Calculated properties

Crystal	Symmetry	System	Theory	Result	measured
Ba5SnS6	C2/m	-	r2SCAN meta-GGA	volume 31.7 Å³ per atom	-
Ti3Co2Au3	P-62m	-	MACE-MPA-0 (machine-learned potential)	bulk modulus 154 GPa	-
Ge5 In2 Sn3 Sr4 Zn6	Fmm2	-0.75% biaxial strain in the (001) plane	HSE06 hybrid DFT	energy relative to the unstrained cell 0.955 meV/atom; mean in-plane stress, positive in tension -0.899 GPa	-
MnTe2	R-3m	-0.8% biaxial strain in the (0001) plane	rev-vdW-DF2	volume 25.1 Å³ per atom	unstrained MnTe2 (Pa-3): volume = 27.89 Å³/atom (diffraction)
Al1 Mo4 Ti1 W2	R3m	+2% uniaxial strain along [0001], other dimensions held	PET-OMat-S (machine-learned potential)	energy relative to the unstrained cell 6.209 meV/atom; uniaxial stress, positive in tension 6.152 GPa	-
Ir8Ge	I4/mmm	-	DFT (PBEsol)	density 21.03 g/cm³; mean distance to the nearest neighbour 2.674 Å; lattice constant a 8.113 Å; lattice constant c 3.864 Å; mean distance from the Ir site to its 12 nearest neighbours 2.712 Å	-
Ba1 Bi2 Ca2 O1 Sr1	I4mm	-	SevenNet-l3i5 (machine-learned potential)	shear modulus (Hill average) 18.12 GPa; Young's modulus (Hill average) 46.82 GPa; elastic constant C11 71.60 GPa; elastic constant C12 36.72 GPa; elastic constant C13 21.07 GPa; elastic constant C33 48.51 GPa	-
Ge1 Pd1 Si1 Ti1	Pmn21	-	DFT (PBEsol)	energy of formation -0.50 eV per atom	-